Simulation summary

Compound  Space group  Case  Functional  Remark  Result  expt.
BaLaNbO5  P6_3/mmc, #194  -  r2SCAN  -  magnetic moment 0.00 μB per atom  -
Ba3MoS6  Cmc2_1, #36  -  r2SCAN  -  volume 33.9 Å³ per atom  -
MgTiTe  P3m1, #156  -  r²SCAN+rVV10  -  magnetic moment 0.08 μB per atom  -
ScZr3N5  P2_1/m, #11  non-spin-polarized  r2SCAN  -  calculated band gap 0.52 eV  -
ilmenite-type NiMnO3  R-3, #148  -  r²SCAN+U  -  calculated least direct gap 2.43 eV  NiMnO3 (rhombohedral, R-3): band gap 2.2 eV (nanostructure, UV-visible absorption)
Zr2CO2  R-3m  -  r²SCAN+rVV10  -  formation energy -2.45 eV per atom  -
lanthanum manganite  P6_3cm, #185  -  r²SCAN+U  the magnetic order is undecided  magnetic moment 0.00 μB per atom  -
Ti2AuGa  I4/mmm, #139  non-spin-polarized  r2SCAN  -  formation energy -0.47 eV per atom  -
MoIrAl3  Fm-3m, #225  -  r2SCAN  -  volume 14.8 Å³ per atom  -
BiSbS  C2/m, #12  -  r²SCAN+rVV10  -  volume 28.2 Å³ per atom  -
Ag3Sn5Bi2  P-3m1, #164  -  r²SCAN+rVV10  -  density 8.57 g/cm³; energy above competing phases 116 meV/atom; cohesive energy 3.08 eV/atom; states at Fermi level 0.47 per eV per atom  -
Ru2VO7  P21/c  -  r²SCAN+rVV10  -  density 5.86 g/cm³; energy above competing phases 15 meV/atom; cohesive energy 5.44 eV/atom; states at Fermi level 0.24 per eV per atom  -
CuInAlTe4  P4/nmm, #129  -  r²SCAN+rVV10  -  volume 26.9 Å³ per atom  -
Pt3CuIn2  P6/mmm, #191  -  r2SCAN  -  density 12.51 g/cm³; energy above competing phases 198 meV/atom; cohesive energy 4.59 eV/atom; states at Fermi level 0.67 per eV per atom  -
BeGa2Te2  P-3m1, #164  -  r²SCAN+rVV10  -  volume 25.0 Å³ per atom  -
KCaAl2F9  C222_1, #20  -  HSE06  -  bulk modulus in HSE06 40 GPa; shear modulus in HSE06 32 GPa; Young's modulus in HSE06 76 GPa  -
GeV2S5  C2/m  -  r²SCAN+rVV10  -  formation energy -0.78 eV per atom  -
iron oxychloride  Pca2_1, #29  -  r²SCAN+U+rVV10  -  volume 20.0 Å³ per atom  FeOCl (Pmmn): volume 16.47 Å³/atom (diffraction)
CuIn2AsSe2  I-4m2, #119  -  HSE06 with spin-orbit coupling  -  calculated band gap 0.44 eV  -
Nb6Mn6ZnGaSi4  P3  (2-1-12) surface  r2SCAN  -  surface energy 2.08 J/m²  -
CrB-type vanadium monoboride  -  -  r²SCAN+DMFT at 600 K with a fixed double counting, paramagnetic  -  paramagnet's gap by DMFT 0.0 eV; mass enhancement by DMFT 1.18; electronic heat capacity coefficient γ by DMFT, per formula unit 1.7 mJ/(mol K²); largest instantaneous local moment along one axis by DMFT 1.75 μB; paramagnet's largest lasting local moment along one axis by DMFT 0.05 μB  band gap 0 eV (metallic, no gap)
BaCo4Pt2  P-3  -  r2SCAN  -  volume 17.5 Å³ per atom  -
MgNi6Ga  P4/mmm, #123  -  PBEsol  -  density 8.19 g/cm³; energy above competing phases 55 meV/atom; states at Fermi level 0.81 per eV per atom  -
MgB12H9  P1  (011) surface  r2SCAN  may be polar  surface energy 0.59 J/m²  -